DFT results

| crystal | symmetry | case | theory | result | expt. |
|---|---|---|---|---|---|
| hexagonal La2O3 | - | N at the O position (6-fold site), sublattice concentration 1/18 | DFT (PBE) | lattice parameter along the a axis 3.951 Å; lattice parameter c 6.204 Å; average bond length at the dopant site (6 nearest neighbors) 2.779 Å; ΔV/V (per-atom volumes) 0.598 % | - |
| rhombohedral TiBaO3 | - | Rb at the Ba position, biaxial ε_∥ = -1.6% on (0001), doping level 1/7 | DFT (PBE) | lattice parameter along the a axis 5.647 Å; lattice parameter c 7.126 Å; average bond length at the dopant site (12 nearest neighbors) 2.888 Å; ΔV/V (per-atom volumes) -0.082 % | - |
| GeBiSb3Te7 | P3m1, #156 | - | rev-vdW-DF2 | lattice parameter along the a axis 4.325 Å; lattice parameter c 23.73 Å | - |
| GeSi5 | P3m1, #156 | In at the Ge position (site 2 of 2), sublattice concentration 1/6 | DFT (PBE) | lattice parameter along the a axis 3.887 Å; lattice parameter c 19.41 Å; average bond length at the dopant site (4 nearest neighbors) 2.549 Å; ΔV/V (per-atom volumes) 1.291 % | - |
| InGaPSb | Pmc21 | - | DFT (r2SCAN) | lattice parameter along the a axis 4.253 Å; unit-cell parameter b 7.349 Å; lattice parameter c 6.935 Å; mass per unit volume 5.168 g/cm^3; average nearest-neighbour interatomic distance 2.490 Å; mean nearest-neighbour (NN) distance of antimony for a coordination number of 4 2.731 Å | - |
| rock-salt ZrC | Fm-3m, #225 | Ta at the Zr position, sublattice concentration 1/16 | DFT (PBE) | lattice parameter along the a axis 4.685 Å; average bond length at the dopant site (6 nearest neighbors) 2.288 Å; ΔV/V (per-atom volumes) -1.035 % | - |
| GaAl5As6 | P31m, #157 | - | DFT (PBE) | lattice parameter along the a axis 7.003 Å; lattice parameter c 6.648 Å; mass per unit volume 3.848 g/cm^3; average nearest-neighbour interatomic distance 2.478 Å; shortest interatomic distance d_min 2.476 Å | - |
| InCuGeS4 | I-4, #82 | - | DFT (PBE) | lattice parameter along the a axis 5.629 Å; lattice parameter c 10.23 Å | - |
| NiS | R-3m, #166 | Bi at the Ni position, sublattice concentration 1/14 | DFT (PBE) | lattice parameter along the a axis 3.509 Å; lattice parameter c 7.996 Å; average bond length at the dopant site (6 nearest neighbors) 2.817 Å; ΔV/V (per-atom volumes) 6.508 % | - |
| MoWSe4 | P-6m2, #187 | Nb at the Mo position, biaxial ε_∥ = -1.2% on (0001), doping level 1/4 | PBE+D3(BJ) | lattice parameter along the a axis 3.240 Å; lattice parameter c 12.77 Å; average bond length at the dopant site (6 nearest neighbors) 2.551 Å; ΔV/V (per-atom volumes) -0.410 % | - |
| MoWTa2P4 | Cm, #8 | As at the P position (next to 2 Mo and 4 Ta), 25% As substitution | DFT (r2SCAN) | lattice parameter along the a axis 8.732 Å; unit-cell parameter b 3.301 Å; lattice parameter c 8.699 Å; average bond length at the dopant site (6 nearest neighbors) 2.547 Å; ΔV/V (per-atom volumes) 2.699 % | - |
| ZnPdP4 | Pc, #7 | Cu at the Pd position, sublattice concentration 1/4 | DFT (PBEsol) | lattice parameter along the a axis 5.940 Å; unit-cell parameter b 4.853 Å; lattice parameter c 7.521 Å; average bond length at the dopant site (6 nearest neighbors) 2.518 Å; ΔV/V (per-atom volumes) -0.296 % | - |
| orthorhombic perovskite AlScO3 | - | - | DFT (r2SCAN) | lattice parameter along the a axis 5.231 Å; unit-cell parameter b 7.206 Å; lattice parameter c 4.938 Å | a = 5.232, b = 7.204, c = 4.937 Å (diffraction, on the paper's own axes) |
| PbCd | P-6m2, #187 | - | DFT (PBEsol) | lattice parameter along the a axis 3.380 Å; lattice parameter c 5.277 Å; mass per unit volume 10.17 g/cm^3; average nearest-neighbour interatomic distance 3.282 Å; shortest interatomic distance d_min 3.282 Å | - |
| Ga2In2Se3Te | P3m1, #156 | - | PBE+D3(BJ) | lattice parameter along the a axis 3.975 Å; lattice parameter c 16.67 Å | - |
| monoclinic ZnP2 | - | - | DFT (PBE) | lattice parameter along the a axis 8.878 Å; unit-cell parameter b 7.329 Å; lattice parameter c 7.612 Å; angle β between the conventional lattice vectors a and c 102.4 degrees | a = 8.863, b = 7.288, c = 7.56 Å (on the paper's own axes) |
| MgZnO2 | C2/m | P substituting for O (next to 3 Mg and 3 Zn), 1 in 16 | DFT (PBEsol) | lattice parameter along the a axis 10.17 Å; unit-cell parameter b 3.053 Å; lattice parameter c 5.300 Å; average bond length at the dopant site (6 nearest neighbors) 2.346 Å; ΔV/V (per-atom volumes) 5.976 % | - |
| NbZr2HfN4 | P-6m2, #187 | C at the N position (next to 3 Nb and 3 Zr), sublattice concentration 1/16 | DFT (PBEsol) | lattice parameter along the a axis 3.105 Å; lattice parameter c 10.88 Å; average bond length at the dopant site (6 nearest neighbors) 2.248 Å; ΔV/V (per-atom volumes) 0.376 % | - |
| Pd3Cu3In2 | Pmm2 | - | DFT (r2SCAN) | lattice parameter along the a axis 3.828 Å; unit-cell parameter b 4.000 Å; lattice parameter c 7.838 Å | - |
| Cd5S3Se2 | R3m | Sb substituting for Se (site 1 of 2), 12.5% Sb | DFT (r2SCAN) | lattice parameter along the a axis 4.224 Å; lattice parameter c 52.39 Å; average bond length at the dopant site (4 nearest neighbors) 2.751 Å; ΔV/V (per-atom volumes) 0.955 % | - |
| SnGe2SeTe2 | Cm, #8 | - | DFT (r2SCAN) | lattice parameter along the a axis 7.859 Å; unit-cell parameter b 4.205 Å; lattice parameter c 10.31 Å | - |
| WHfN2 | P-6m2, #187 | - | DFT (PBE) | lattice parameter along the a axis 2.946 Å; lattice parameter c 5.914 Å; mass per unit volume 14.58 g/cm^3; average nearest-neighbour interatomic distance 2.209 Å; shortest interatomic distance d_min 2.162 Å | - |
| RuHfSr2O6 | C2/m, #12 | N at the O position (5-fold site), 16.7% N substitution | DFT (r2SCAN) | lattice parameter along the a axis 9.884 Å; unit-cell parameter b 5.659 Å; lattice parameter c 5.690 Å; average bond length at the dopant site (2 nearest neighbors) 2.015 Å; ΔV/V (per-atom volumes) 1.367 % | - |
| GaAl2N3 | Cm | Sc substituting for Al (site 2 of 4), 1 in 12 | DFT (r2SCAN) | lattice parameter along the a axis 11.53 Å; unit-cell parameter b 3.159 Å; lattice parameter c 7.450 Å; average bond length at the dopant site (4 nearest neighbors) 2.060 Å; ΔV/V (per-atom volumes) 1.936 % | - |